Computed values

With HISS+SOC, we obtain for a (11-20)-oriented K2PbSnAs2 surface (P3m1, No. 156) (4.2 Å thick film) a calculated band gap of 1.43 eV. Calculations on a (110)-oriented film of Cs2TlMnCl6 (thickness t ≈ 8 Å (ordered-cell indices), I substitution at the outermost Cl sites) with PBEsol+DMFT yield a calculated band gap of 0.00 eV. With HSE06 hybrid DFT, we obtain for RbPbTlBr6 (P312, No. 149) a calculated band gap of 2.36 eV. With HSE06 hybrid DFT, we obtain for CaSn2S3 (I4/mmm, No. 139) a calculated band gap of 0.55 eV. Calculations on a (001)-oriented Fe2Ir surface (Cmcm, No. 63) (4.0 Å thick film) with HSE06 hybrid DFT (remark: not the ground state) yield a calculated band gap of 0.00 eV. Calculations on Sb2STe2 (P2/m) with HSE06+D3 yield a calculated band gap of 0.46 eV. Calculations on a (001)-oriented LiInSi2O6 clinopyroxene surface (7.6 Å thick film) with HSE12 yield a calculated band gap of 3.82 eV. With HSE06 hybrid DFT, we obtain for a (11-20)-oriented Hf4ZnAlN2 surface (P-6m2, No. 187) (4.8 Å thick film) a calculated band gap of 0.00 eV. With HISS, we obtain for a (001)-oriented film of Nb2Cu (approximately 9 Å thick) a calculated band gap of 0.00 eV. Calculations on a (100)-oriented LaMnFeSi2 surface (I-4m2, No. 119) (5.9 Å thick film) with HSEsol yield a calculated band gap of 0.00 eV. Calculations on In3AlP3As (Amm2, No. 38) with SCAN0 yield a calculated band gap of 2.38 eV. With HISS, we obtain for a (010) film of Hf5TaC6 (about 15 Å thick ({110} on the underlying cubic axes), with Ge for the outermost C) a calculated band gap of 0.00 eV. Calculations on MoSeTe (Pnnm, No. 58) with HSE06+D3 yield a calculated band gap of 1.27 eV. Calculations on a (111)-oriented Ni3Sb surface (Pm-3m, No. 221) (4.2 Å thick film) with DFT (PBEsol) yield a calculated band gap of 0.00 eV. With SG4, we obtain for the (100) surface of Ba2Cu2O3 (C2/m) (6.5 Å film) a calculated band gap of 1.63 eV. With HSE06 hybrid DFT, we obtain for a (100) film of Ba6CaMg (about 10 Å thick ({110} on the underlying tetragonal axes), with Y for the outermost Ca) a calculated band gap of 0.00 eV. Calculations on a (100)-oriented YZrGe surface (P4/nmm, No. 129) (8.3 Å thick film) with HSE06 hybrid DFT yield a calculated band gap of 0.00 eV. With DFT (PBEsol), we obtain for a (100)-oriented BaCo2Ge2 surface (I4/mmm, No. 139) (4.0 Å thick film) a calculated band gap of 0.00 eV. With HSE06 hybrid DFT, we obtain for Cs3Bi3S3Te2Se (Cm, No. 8) a calculated band gap of 1.78 eV. With DFT (PBEsol), we obtain for a (010)-oriented Mn2Al3Si2 surface (Cm, No. 8) (6.0 Å thick film) a calculated band gap of 0.00 eV. Calculations on B8As3P5 (Cm, No. 8) with r2SCAN meta-GGA yield a calculated band gap of 1.05 eV. With HSE06 hybrid DFT, we obtain for a (100)-oriented Au2InSn surface (Pmmn, No. 59) (4.2 Å thick film) a calculated band gap of 0.00 eV. With DFT-LDA, we obtain for a (100)-oriented TaRhCoZn surface (I-4m2, No. 119) (6.0 Å thick film) a calculated band gap of 0.00 eV. Calculations on a (100)-oriented WCo3 surface (Pmmn, No. 59) (4.0 Å thick film) with HSE06 hybrid DFT yield a calculated band gap of 0.00 eV. Calculations on a (10-10)-oriented V3Mo3Si2 surface (R32, No. 155) (9.7 Å thick film) with HSE06 hybrid DFT yield a calculated band gap of 0.00 eV. With HSE06 hybrid DFT, we obtain for Pt5P2 (C2/c, No. 15) a calculated band gap of 0.00 eV. Calculations on a (0001)-oriented TaSn2 surface (P6_422, No. 181) (7.4 Å thick film) with r2SCAN meta-GGA yield a calculated band gap of 0.00 eV. Calculations on the (100) surface of Y2GaSi2 (Immm) (4.0 Å film) with HISS yield a calculated band gap of 0.00 eV. Calculations on SnI2 (C2/m, No. 12) with HSE06 hybrid DFT yield a calculated band gap of 2.17 eV. In the lab, it shows an optical gap of 2.57 eV (the direct exciton band, at 13 K, by polarised reflectivity, on a single crystal). Calculations on ScNi3PtAu (R3m, No. 160) with DFT-LDA yield a calculated band gap of 0.00 eV. Calculations on the (010) surface of NaGaO2 (Pna21) (10.8 Å film) with r2SCAN meta-GGA yield a calculated band gap of 2.96 eV. With HSEsol, we obtain for ScHfTaO6 (P4_2nm, No. 102) a calculated band gap of 5.04 eV.